calcite-type MnCO3, (10-10)-plane biaxial strain: +2%
functional: SCAN
largest local magnetic moment (spin contribution): 4.574 Bohr magnetons
observed: unstrained MnCO3 (calcite, R-3c): ordered moment 5 μB (for Mn)

ilmenite-type MnNiO3 [R-3]
functional: PBE+U
largest local magnetic moment (spin contribution): 3.047 Bohr magnetons
observed: ordered moment 2.2 μB (for Mn, neutron diffraction)

TiMn2 [P63/mmc], +2.4% biaxial strain in the (0001) plane
functional: DFT-PBE
remark: doubtful
largest local magnetic moment (spin contribution): 0.652 Bohr magnetons

monoclinic Sr3MnGe2O9 [C2/c]
functional: PBE+U
largest local magnetic moment (spin contribution): 2.980 Bohr magnetons

orthorhombic NiTeO3 [Pnma]
functional: PBE+U
largest local magnetic moment (spin contribution): 1.780 Bohr magnetons
observed: ordered moment 1.88 μB (for Ni, along b, 2.5 K, neutron powder diffraction)

cubic CaVO3 [Pm-3m]
functional: DFT-PBE
remark: doubtful
largest local magnetic moment (spin contribution): 0.308 Bohr magnetons

orthorhombic potassium sodium nickel fluoride (KNaNiF4) [Fmm2], under biaxial strain of -1.5% in the (001) plane, other dimensions fixed
functional: DFT-r2SCAN
largest local magnetic moment (spin contribution): 1.695 Bohr magnetons
elastic strain energy: 3.897 meV atom⁻¹
mean biaxial stress (tension positive): -2.553 GPa

tetragonal chromium nitride (CrN) [I4/mmm]
functional: DFT-PBE
largest local magnetic moment (spin contribution): 2.065 Bohr magnetons
observed: CrN (orthorhombic antiferromagnetic, Pnma): ordered moment 2.36 μB (for Cr, neutron diffraction)

tetragonal chromium bromide (CrBr2) [P42/mnm], at a pressure of 3 GPa
functional: DFT-HSE06
largest local magnetic moment (spin contribution): 3.608 Bohr magnetons

monoclinic V4O3F9 [C2]
functional: DFT-r2SCAN
largest local magnetic moment (spin contribution): 1.450 Bohr magnetons

orthorhombic sodium lithium cobalt oxide (Na4LiCoO4) [Pmn21]
functional: PBE+U
largest local magnetic moment (spin contribution): 2.910 Bohr magnetons

orthorhombic CaFeIn4 intermetallic [Cmcm]
functional: DFT-PBE
largest local magnetic moment (spin contribution): 2.250 Bohr magnetons

cubic cobalt hafnium fluoride (CoHfF6) [Fm-3m]
functional: DFT-HSE06
largest local magnetic moment (spin contribution): 2.794 Bohr magnetons

rhombohedral gadolinium gallium aluminum oxide (GdGaAl2O6) [R3], lattice fixed to that of InGaAl2O6
functional: DFT-PBE
largest local magnetic moment (spin contribution): 6.769 Bohr magnetons

CdCl2-type CoCl2
functional: PBE+U
largest local magnetic moment (spin contribution): 2.733 Bohr magnetons
observed: ordered moment 3.1 μB (rhombohedral, for Co, neutron diffraction)

orthorhombic strontium yttrium vanadium oxide (SrYV2O6) [Pmn21]
functional: PBE+U
largest local magnetic moment (spin contribution): 1.470 Bohr magnetons

rhombohedral Sb2FeGaO6 [R3], (0001)-plane biaxial strain: -2%
functional: DFT-PBE
largest local magnetic moment (spin contribution): 4.108 Bohr magnetons

tetragonal iron molybdenum oxide (Fe2MoO6) [P42/mnm]
functional: DFT-r2SCAN
largest local magnetic moment (spin contribution): 4.050 Bohr magnetons

tetragonal Gd2NClI2 [P-4m2]
functional: DFT-PBEsol
largest local magnetic moment (spin contribution): 6.806 Bohr magnetons

monoclinic iron cobalt oxide (FeCoO2) [P2/m], under biaxial strain of -2.25% in the (100) plane, other dimensions fixed
functional: DFT-PBEsol
largest local magnetic moment (spin contribution): 3.381 Bohr magnetons
mean biaxial stress (tension positive): -11.52 GPa

cubic Mn3NCl3 [Pm-3m]
functional: PW91+U
largest local magnetic moment (spin contribution): 4.635 Bohr magnetons

orthorhombic potassium sodium chromium fluoride (KNaCrF5) [Cmcm]
functional: PBE+U
largest local magnetic moment (spin contribution): 2.890 Bohr magnetons

nickel oxide (NiO), nanosheet, biaxial in-plane strain ε = -1.5%
functional: HSE03
remark: doubtful: the cells may be in different spin or electronic states, so their differences needn't come from the stated change
largest local magnetic moment (spin contribution): 0.000 Bohr magnetons

MnSe [R-3m]
functional: DFT (LDA)
largest local magnetic moment (spin contribution): 4.101 Bohr magnetons